First-principles data

We ran PBEsol on AlLaCaO4 (space group I4mm) and found that its volume is 11.9 Å³/atom.

When NbBiLi2O6 (space group R-3) is calculated with SCAN (remark: doubtful: it includes the strain energy of another functional's geometry), the energy of formation is -2.06 eV/atom.

In experiments on PbHfO3 (perovskite, Pbam), the band gap is 3.4 eV (optical measurement). We ran PBE on PbHfO3 (space group P4mm) and found that its computed band gap is 2.29 eV.

When ordered Cd0.5Zn0.5S (space group P3m1) is calculated with WC, the energy of formation is -0.70 eV/atom.

We ran optB88-vdW on NbPF (space group P-6m2) and found that its density of states within about 0.2 eV of the Fermi level is 0.425 states/eV per atom.

When defect chalcopyrite Al2HgTe4 (under 2 GPa) is calculated with LDA, the computed band gap is 1.01 eV.

We ran PET-OMat-S (machine-learned potential) on Hg6SeS2Te3 (space group P31m) and found that its bulk modulus is 39 GPa.

We ran PBEsol on thortveitite (scandium disilicate) (space group C2/m) and found that its computed band gap is 4.28 eV.

As measured, BaZrS3 (Pnma) has a band gap of 1.78 eV (powder, diffuse reflectance). We ran HSE06+D3(BJ) on barium zirconium sulfide (space group P63/mmc) and found that its computed smallest direct gap is 0.682 eV.

We ran LDA on ordered Ta1.5Nb0.5O5 (space group Pm) (under biaxial strain of +1.6% in the (001) plane) and found that its energy relative to the unstrained cell is 8.515 meV/atom and its mean in-plane stress, positive in tension is 5.600 GPa.

We ran PET-OMat-S (machine-learned potential) on GaIn2AsSb2 (space group P3m1) (uniaxial strain ε = +1% along [1-100]) (remark: without LO-TO splitting) and found that its top optical phonon is 198 cm-1.

As measured, NiAl (Pm-3m) has a density of 5.86 g/cm³ and a = 2.887 Å (B2 (CsCl type), stoichiometric). We ran PBE on B2 NiAl (space group Pm-3m) and found that its density is 5.882 g/cm³, its mean distance to the nearest neighbour is 2.504 Å, its lattice constant a is 2.892 Å and its mean distance from the Ni site to its 8 nearest neighbours is 2.504 Å.